DFT results

[DFT (r2SCAN)] (10-14) Sc3Fe5Co surface (space group P-3m1): surface energy = 2.23 J/m^2
[DFT (r2SCAN)] (311) Ba2GaNbO6 surface (space group Fm-3m) (remark: may be polar): surface energy = 1.82 J/m^2
[r²SCAN+rVV10] N2S3O2 (space group C2/c): ΔE_f = -0.16 eV atom⁻¹
[r²SCAN+rVV10] CsPb5ScO12 (space group C2/m): volume per atom = 16.1 Å^3/atom
[r²SCAN+U] Li2Ni3O2F4 (space group C2/m): ΔE_f = -2.17 eV atom⁻¹
[DFT-LDA] Pt5Ga3 (space group Cmmm), compare: mixture: volume V calculated within the local density approximation (LDA) = 14.37 Å^3/atom, E_f (LDA) = -0.571 eV atom⁻¹ [experimental value: volume = 14.74 Å³/atom (diffraction)]
[hybrid DFT (HSE06)] Cu2Al2W3MoO16 (space group P1): ΔE_f = -2.05 eV atom⁻¹
[DFT (r2SCAN)] Ca2AuBi (space group P2_1/m), elements: metals: lowest antisite pair formation energy = 1.44 eV
[r²SCAN+D4] BiOF (space group Pnma): density = 9.40 g/cm³, energy relative to competing phases = 12 meV atom⁻¹ [experimental value: BiOF (zavaritskite, P4/nmm): density = 9.21 g/cm³ (calculated from X-ray cell)]
[hybrid DFT (HSE06)] TbMo2SbO9 (space group C2/c) (remark: 4f levels left out): theoretical VBM–CBM gap = 4.23 eV
[DFT (PBEsol)] CsBa6TiRu4O18 (space group P-3m1): ΔE_f = -2.12 eV atom⁻¹
[hybrid DFT (HSE06)] Sc23TaSe24S24 (space group P1): theoretical VBM–CBM gap = 0.00 eV
[r²SCAN+rVV10] Na13Ta3W2Se20 (space group Cc): B_0 = 19 GPa
[r²SCAN+U] Y3TiO6 (space group R-3) (remark: the magnetic order is undecided): largest atomic magnetic moment = 0.72 μB, net magnetization = 0.08 T, min(E_non-FM) − E_FM = 0.0 meV per magnetic atom
[r²SCAN+U] AcFeO3 (space group R-3c): density = 8.66 g/cm³, energy relative to competing phases = -118 meV atom⁻¹
[r²SCAN's bands with HSE06's correction to the gap (with spin-orbit coupling)] antiperovskite Ca3SbN, temperature: 300, doping: 20: theoretical band gap (+) or band overlap (−) with spin–orbit coupling = 1.00 eV
[DFT (r2SCAN)] Lu6ThZr20C26 (space group Fm-3m) (remark: the magnetic order is undecided): magnetic moment = 0.00 μB/atom
[r²SCAN+rVV10] NiHfF7 (space group P2/c): theoretical VBM–CBM gap = 0.84 eV
[hybrid DFT (HSE06)] MgAl2SnO6 (space group R3): theoretical VBM–CBM gap = 5.54 eV
[DFT (r2SCAN)] W10Ga2C9 (space group P-6m2): volume per atom = 11.3 Å^3/atom
[DFT (PBEsol)] (101) BaPa2P4 surface (space group I-42d): surface energy = 1.12 J/m^2
[r²SCAN+U] LaVO3 (space group Pnma): largest atomic magnetic moment = 1.47 μB, min(E_non-FM) − E_FM = -24.5 meV per magnetic atom [experimental value: ordered moment = 1.3 μB (distorted perovskite, for V, neutron scattering)]
[DFT (r2SCAN)] (10-11) CuZnScO3 surface (space group R3m) (remark: may be polar): surface energy = 1.22 J/m^2
[DFT (r2SCAN)] CeThO4 (space group Pmmn): magnetic moment = 0.00 μB/atom